| compound | space group | case | method | remark | result | expt. |
|---|---|---|---|---|---|---|
| rhombohedral SnP$_{3}$ (tin triphosphide) | R-3m, rhombohedral | - | GGA-PBEsol | - | volume per atom 20.2 Å3/atom | volume = 20.65 Å³/atom (diffraction) |
| orthorhombic CuAuCsBr$_{3}$ | Ama2, orthorhombic | - | HSE06+D3(BJ) | - | calculated E$_{g}$ (direct) 2.267 eV | - |
| monoclinic Ru$_{2}$GeSi | P2$_{1}$, monoclinic | +0.8% uniaxial strain along [001] | HSE06@PBE | doubtful: the step to a band edge, which was taken from another method's bands, may not hold here | calculated energy gap 0.19 eV | unstrained RuSi0.5Ge0.5 (alloy, P213): band gap = 0.2 eV (electrical transport) |
| rhombohedral GaSbSe$_{2}$Te | R3m, rhombohedral | - | PET-OMat-S+D3(BJ) (machine-learned potential) | - | formation enthalpy -0.26 eV/atom | - |
| monoclinic BiV$_{4}$O$_{10}$ | C2/m, monoclinic | - | PBE+U | - | a 20.86 Å; lattice parameter b 3.773 Å; c 9.837 Å; β angle of the conventional unit cell 98.50 degrees | - |
| GaTe | - | sheet, +1.5% uniaxial strain along a shortest lattice vector | rSCAN | - | VBM depth below vacuum 5.58 eV | - |
| Ruddlesden–Popper Ti$_{2}$Sr$_{3}$O$_{7}$ | I4/mmm, tetragonal | +1% biaxial strain in the (001) plane | GGA-PBE | - | out-of-plane strain normal to (001) -0.672 % | - |
| Pb4Sn2S4TeSe | Amm2 | +0.5% biaxial strain in the (001) plane | SevenNet-0 (machine-learned potential) | - | volume per atom 29.5 Å3/atom | - |
| tetragonal HfZrO$_{4}$ (HZO) | P-4m2, tetragonal | +4.5% biaxial strain in the (001) plane | GGA-PBEsol | - | volume per atom 11.8 Å3/atom | - |
| rhombohedral Tl$_{3}$SbO$_{3}$ | R3m, rhombohedral | - | GGA-PBEsol | - | volumetric mass density 9.048 g/cm³; ⟨d$_{NN}$⟩ 2.230 Å; a 8.637 Å; c 6.672 Å; average distance from the O site to its first coordination shell 1.988 Å | - |
| orthorhombic AlInPAs | Pmm2, orthorhombic | -1.5% biaxial strain in the (001) plane | GGA-PBEsol | without LO-TO splitting | highest phonon wavenumber at q = 0 (without LO–TO splitting) 408 1/cm | - |
| monoclinic MoW$_{3}$ | P2/m, monoclinic | +4.5% shear strain between [001] and [010] | GGA-PBEsol | - | ⟨d$_{NN}$⟩ 2.677 Å; minimum first-shell distance around Mo 2.675 Å; maximum first-shell bond length around molybdenum 2.783 Å | - |